Computed values

When CdHg2Zn2Te5 (space group R3m) is calculated with HSE, the cell volume per atom is 32.8 Å^3/atom.
When Al3NbO7 (space group Pnma) is calculated with r²SCAN, the cell volume per atom is 12.7 Å^3/atom.
We ran DFT-LDA on SiCl4 (space group I-43m) and found that its cell volume per atom is 28.9 Å^3/atom.
We ran GGA-PBEsol on A15 Ta3Au ((111)-plane biaxial strain: -3%) and found that its cell volume per atom is 17.0 Å^3/atom. When unstrained Ta3Au (Pm-3n) is measured, the volume is 17.78 Å³/atom (diffraction).
We ran PET-OMAD-S (machine-learned potential) on Zr4PtGa (space group I422) and found that its cell volume per atom is 19.6 Å^3/atom.
When Sn2In2Te5 (space group P3m1) (P3m1 order with 36% unlike pairs) is calculated with rev-vdW-DF2, the cell volume per atom is 31.8 Å^3/atom.
We ran r2SCAN+D4 on CsCuZnSe2 (space group Cmme) and found that its cell volume per atom is 27.1 Å^3/atom.
When CdS2O7 (space group P-1) is calculated with GGA-PBEsol, the cell volume per atom is 15.7 Å^3/atom.
When ScInPbCl6 (space group P312) is calculated with OFR2, the cell volume per atom is 30.1 Å^3/atom.
When PbGe2Se3 (space group P21/m) is calculated with PET-OMat-S (machine-learned potential), the cell volume per atom is 27.5 Å^3/atom.
When Pt2Al (space group Pnma) ((100)-plane biaxial strain: +0.5%) is calculated with MEAM (force field), the cell volume per atom is 14.6 Å^3/atom.
When HfSnPtS6 (space group P3m1) is calculated with rev-vdW-DF2, the cell volume per atom is 21.2 Å^3/atom.
We ran MS1 on NiAs-type ScTe (space group P63/mmc) (-1.6% [11-20] uniaxial strain) and found that its cell volume per atom is 25.6 Å^3/atom.
We ran r²SCAN on Li2SiS3 (space group Cmc21) and found that its cell volume per atom is 19.5 Å^3/atom.
When TaMo8 (space group I4/mmm) ((100)-plane biaxial strain: +1.5%) is calculated with optPBE-vdW, the cell volume per atom is 16.5 Å^3/atom.
We ran r²SCAN on InSbP2O8 (space group C2/m) and found that its cell volume per atom is 14.8 Å^3/atom.
We ran rev-vdW-DF2 on VW3Se6Te2 (space group P-6m2) and found that its cell volume per atom is 21.6 Å^3/atom.
We ran GGA-PBEsol on RhCo3Ni2 (space group Amm2) and found that its cell volume per atom is 11.0 Å^3/atom.
We ran MACE-MPA-0+D3(BJ) (machine-learned potential) on Al6N2P3As (space group P3m1) and found that its cell volume per atom is 17.0 Å^3/atom.
We ran vdW-DF-cx on CdSe (space group R-3m) and found that its cell volume per atom is 30.3 Å^3/atom. Experimentally, CdSe (P63mc) has a volume of 28.05 Å³/atom (diffraction).
We ran r2SCAN+rVV10 on C18H10S4 (space group P-1) (P = 2 GPa) and found that its cell volume per atom is 10.6 Å^3/atom.
When ZnSe (space group R3m) ((0001)-plane biaxial strain: +1.5%) is calculated with r²SCAN, the cell volume per atom is 23.2 Å^3/atom. Experiment gives unstrained ZnSe (F-43m) a volume of 22.55 Å³/atom (diffraction).
When LiBiSi2O6 (space group R3) is calculated with GGA-PBEsol, the cell volume per atom is 9.1 Å^3/atom.
When Pd2B (space group I4/mcm) is calculated with PET-MAD-S 1.6 (machine-learned potential), the cell volume per atom is 11.7 Å^3/atom. As measured, Pd2B (Pnnm) has a volume of 12.47 Å³/atom (diffraction).